First-principles data

PBE run on Ta-Al compound TaAl5 in P-3m1, no. 164 finished: cell volume per atom = 16.9 Å^3/atom
r²SCAN+D4 run on NaI in Cmmm (remark: doubtful: it relaxed to a cell whose proportions differ from the given one's by over 8%) finished: cell volume per atom = 35.7 Å^3/atom [lab value: NaI (Fm-3m): volume = 33.90 Å³/atom (diffraction)]